Simulation summary

| Formula | Symmetry | System | Theory | Remark | Result | experiment |
|---|---|---|---|---|---|---|
| InTi | Pm-3m | - | DFT-LDA | doubtful | net spin moment 0.00 μB per atom | - |
| gray Se | - | - | DFT-LDA | doubtful: it relaxed to a cell whose proportions differ from the given one's by over 8% | bulk modulus B 39 GPa | bulk modulus = 9.1 GPa (hexagonal, 298 K) |
| Ga3Al5As8 | P3m1 | +2.4% biaxial strain in the (11-20) plane | GFN1-xTB (tight binding) | - | atomic volume 23.2 A^3/atom | - |
| NbTaVC3 | C2/m | C2/m order with 67% unlike pairs | r2SCAN meta-GGA | - | lattice parameter a 15.96 Å; length of lattice vector b 3.103 Å; unit-cell parameter c 5.391 Å; volumetric mass density 9.532 g/cm^3; average nearest-neighbor distance ⟨dNN⟩ 2.139 Å; lattice angle β of the conventional cell 109.6 ° | - |
| TaGe | F-43m | - | r2SCAN meta-GGA | - | mean density of states in a window of roughly ±0.2 eV centred on EF 0.687 states/eV per atom; mean Fermi velocity ⟨vF⟩ 4.356 10⁵ m/s | - |
| AsCl3 | P212121 | - | MACE-MPA-0+D3(BJ) (machine-learned potential) | - | bulk modulus B 6 GPa | - |
| MgMnS2 | C2/m | +0.75% shear strain between [001] and [010] | DFT (PBE) | - | directionally averaged hole effective mass (harmonic mean) 0.893 m0; largest local magnetic moment (spin contribution) 4.181 μB; strain energy per atom 10.77 meV/atom; shear stress 0.183 GPa | - |
| PdAg2Cu3Sn2 | Pm | +3% shear strain between [010] and [001] | PET-OMAD-S (machine-learned potential) | - | strain energy per atom 1.907 meV/atom; shear stress 1.289 GPa | - |
| In3AlP3As | Cm | - | DFT (PBEsol) | - | lattice parameter a 8.249 Å; length of lattice vector b 8.231 Å; unit-cell parameter c 7.115 Å; volumetric mass density 4.540 g/cm^3; average nearest-neighbor distance ⟨dNN⟩ 2.449 Å | - |
| GeSiP2O | Cc | - | r2SCAN meta-GGA | - | calculated E_gap 1.34 eV | - |
| ω-Ti | - | - | DFT (PBEsol) | - | atomic volume 16.5 A^3/atom | Ti (P63/mmc): volume = 17.66 Å³/atom (diffraction) |
| Pt2HfSe6 | P-3m1 | - | PBE+D3(BJ) | - | lowest zone-centre optic mode frequency (negative when imaginary) 26.46 cm^-1 | - |
| Ni3PtFe8 | P-3m1 | +1.5% uniaxial strain along [0001] | DFT (PBEsol) | - | mean transverse normal strain -0.368 % | - |
| L12 FePd3 | Pm-3m | - | vdW-DF | - | net spin moment 1.06 μB per atom | saturation moment per atom = 1.09 μB (experimental moment per formula unit) |
| MgGe2HfO5 | P3m1 | - | PBE0@PBE | - | calculated direct gap Eg,dir 3.300 eV | - |
| TaNbB2 | P21/m | P21/m order with 40% unlike pairs | PET-OMat-S (machine-learned potential) | - | energy difference ΔE with respect to the Amm2 ordered configuration 0.334 meV/atom | - |
| rock-salt BaS | - | - | GW (G₀W₀@PBE) | - | calculated direct gap Eg,dir 3.539 eV | smallest direct gap = 3.94 eV (NaCl type, single crystal, 2 K, direct gap at X point) |
| 4H-SiC | P63mc | - | GFN1-xTB (tight binding) | - | directionally averaged hole effective mass (harmonic mean) 1.051 m0 | hole mass = 1 m_e (4H, density-of-states) |
| SiGe | P63/mmc | - | DFT (PBEsol) | - | mean Fermi velocity ⟨vF⟩ 11.60 10⁵ m/s | - |
| Nb4CN3 | Pmm2 | +3.38% shear strain between [100] and [001] | DFT (PBE) | - | mean density of states in a window of roughly ±0.4 eV centred on EF 0.322 states/eV per atom; strain energy per atom 7.712 meV/atom; shear stress 6.482 GPa | - |
| Zn3K2P2Br2 | Ima2 | +3% shear strain between [001] and [100] | DFT (PBE) | - | conduction-band effective mass 0.28 m0 | - |
| CrScB4 | Pmmm | - | MACE-MPA-0 (machine-learned potential) | - | Hill-averaged shear modulus GH 208.6 GPa; Young's modulus E in the Hill approximation 487.5 GPa | - |
| MgPbI4 | R-3m | - | DFT (PBE) | - | conduction-band effective mass 0.72 m0 | - |
| Pb3AgAu | C2 | -4.5% uniaxial strain along [001], other dimensions held | r2SCAN meta-GGA | doubtful | strain energy per atom 9.905 meV/atom | - |